DFT results

When monoclinic VMnSe5 (P2_1/m) is calculated with rVV10, the volume is 21.8 Å3/atom.

When monoclinic In3Al3As4P2 (Cm) is calculated with GGA-PBEsol, the volume is 24.4 Å3/atom.

We ran PET-OMat-S (machine-learned potential) on YAu2Sn2 (P4/nmm) and found that its volume is 24.2 Å3/atom.

When InAs2Al2P5 (C2221) is calculated with GGA-PBEsol, the volume is 20.5 Å3/atom.

As measured, S (Fddd) at ambient pressure has a volume of 25.76 Å³/atom (298 K, diffraction). When trigonal S (P3_221) (at 1 GPa) is calculated with r2SCAN+D3(BJ), the volume is 22.3 Å3/atom.

When Ba4P2S (Fd-3m) is calculated with PBEsol+D3(BJ), the volume is 39.2 Å3/atom.

We ran GGA-PBEsol on monoclinic ordered Sc0.75In0.25N (C2/c) (+1.5% biaxial strain in the (001) plane) and found that its volume is 11.8 Å3/atom.

We ran rev-vdW-DF2 on Hf2Sn3Te10 (P-3m1) (-1% biaxial strain in the (0001) plane) and found that its volume is 31.3 Å3/atom.

When monoclinic Fe7Ni3 (C2/m) (+1% uniaxial strain along [001]) is calculated with GGA-PBEsol, the volume is 10.9 Å3/atom.

We ran GGA-PBE on tetragonal Tb2Ni2Sn (P4/mbm) and found that its volume is 20.1 Å3/atom.

Experiment gives unstrained VPd3 (I4/mmm) a volume of 14.34 Å³/atom (diffraction). When orthorhombic VPd3 (Fmmm) (+2% biaxial strain in the (001) plane) is calculated with MEAM (force field), the volume is 14.7 Å3/atom.

When rhombohedral CdAlSbSe (R3m) is calculated with HSE, the volume is 29.0 Å3/atom.